DFT results

DFT (PBEsol) predicts that cubic perovskite barium ruthenate (+2% strain along [111], no Poisson relaxation) has an average nearest-neighbour interatomic distance of 2.161 Å, a shortest Ba–neighbor distance in the first coordination shell of 2.808 Å and a maximum first-shell Ba–neighbour separation r_max of 2.846 Å.
DFT (PBEsol) gives FePtNi2 in Pmma (+1.5% biaxial strain in the (100) plane) a computed bandgap of 0.00 eV.
PBE+D3(BJ) predicts that Mo3Se3Te5W in Pm (biaxially strained by +3% in the (001) plane) has a volume of 23.3 Å^3/atom.
non-SCC DFTB+LJ (tight binding) predicts that h-boron nitride (biaxially strained by -1.5% in the (0001) plane) has a computed smallest direct gap of 3.444 eV. Experimentally, BN (hexagonal layered, P63/mmc) has a smallest direct gap of 6.36 eV (film, 300 K, photocurrent excitation spectroscopy).
r2SCAN meta-GGA gives In in Fm-3m a volume of 26.3 Å^3/atom. Experiment gives In (I4/mmm) a volume of 26.14 Å³/atom (diffraction).
DFT (PBEsol) gives AuCo4In3 in P-6m2 a magnetic moment of 0.86 μB per atom.
WC predicts that orthorhombic tungsten monoboride has a N(E) within ~0.2 eV of EF of 0.396 states/eV per atom and a mean Fermi velocity ⟨vF⟩ of 6.667 10⁵ m/s.
DFT (PBE) predicts that InAl3P2As2 in Pm (+1.6% biaxial strain in the (001) plane) has a min. optical phonon freq. at Γ (imag. as negative) of 54.55 cm-1.
DFT (PBE) predicts that As5Ga4In in R3m (uniaxial strain ∥ [1-100]: -0.8%) has a volume of 24.8 Å^3/atom.
DFT (PBE) gives LaNaO6Ru2 in I-42m (biaxially strained by -0.8% in the (001) plane) a highest spin magnetic moment among all atomic sites of 1.055 μ_B, a strain-induced change in total energy of 1.445 meV atom⁻¹ and an average in-plane stress (tensile positive) of -2.328 GPa.
DFT (PBE) predicts that MnPtGa in P63/mmc (-2.4% biaxial strain in the (0001) plane, other dimensions held) has a N(E) within ~0.2 eV of EF of 0.493 states/eV per atom, an electron spin polarization in an energy window around EF of -36.81 % and a highest spin magnetic moment among all atomic sites of 3.077 μ_B.
DFT (PBE) gives 1T-lithium vanadium disulfide (remark: doubtful) a volume of 15.0 Å^3/atom. Experiment gives LiVS2 (P-3m1) a volume of 15.19 Å³/atom (diffraction).
DFT (PBE) gives a two-dimensional crystal of AgBP2S6 (under an in-plane biaxial strain of +1.5%) an electron affinity (EA) of 4.60 eV.
DFT (PBE) predicts that a two-dimensional crystal of indium monosulfide (InS) (uniaxially strained in-plane by -1.6%, normal to a shortest lattice vector) has an ionization potential (IP) of 6.39 eV.
r2SCAN meta-GGA gives GaIn2Sb3 in Imm2 a volume of 33.0 Å^3/atom.
DFT (PBE) gives alpha-cobalt sulfate (P = 1.5 GPa) a length of lattice vector a of 5.232 Å, a unit cell dimension b of 7.926 Å, a c-axis lattice parameter of 6.583 Å, a mass per unit volume of 3.771 g/cm^3, an average nearest-neighbour interatomic distance of 1.577 Å and a shortest O–neighbor distance in the first coordination shell of 1.479 Å. In experiments on CoSO4 (Cmcm), a = 5.198 Å (298 K, powder X-ray diffraction, on the paper's own axes). In experiments on CoSO4 (low-temperature orthorhombic, NiSO4 type, Cmcm) at ambient pressure, the density is 3.87 g/cm³ (powder, 298 K).
SevenNet-0 (machine-learned potential) predicts that Hf2Ni2Sn in P4/mbm has a volume of 16.9 Å^3/atom.
DFT (PBE) gives fct CoPt a min. optical phonon freq. at Γ (imag. as negative) of 150.7 cm-1.
DFT (PBEsol) predicts that AlCo2Ru in Fm-3m has a length of lattice vector a of 5.772 Å, a mass per unit volume of 8.492 g/cm^3 and an average nearest-neighbour interatomic distance of 2.500 Å.
DFT (PBEsol) predicts that KOSeV in Pmm2 has a mass per unit volume of 3.456 g/cm^3, an average nearest-neighbour interatomic distance of 2.200 Å, a length of lattice vector a of 3.411 Å, a unit cell dimension b of 4.449 Å, a c-axis lattice parameter of 5.858 Å and a ⟨dNN⟩ (K site, 4-fold coordination) of 2.915 Å.
r2SCAN meta-GGA predicts that CoF2O2V in Ama2 has a magnetic moment of 0.33 μB per atom.
r2SCAN meta-GGA gives ZnCd5Te6 in P31m a length of lattice vector a of 7.927 Å, a c-axis lattice parameter of 7.511 Å, a mass per unit volume of 5.659 g/cm^3, an average nearest-neighbour interatomic distance of 2.760 Å, a shortest Te–neighbor distance in the first coordination shell of 2.662 Å and a maximum first-shell Te–neighbour separation r_max of 2.856 Å.
DFT (PBEsol) gives CoFePt in I4mm (using the FeCoNi cell parameters) an average nearest-neighbour interatomic distance of 2.370 Å and a ⟨dNN⟩ (Pt site, 12-fold coordination) of 2.523 Å.
r2SCAN meta-GGA predicts that Ag2InSn in Cmmm has a volume of 21.1 Å^3/atom.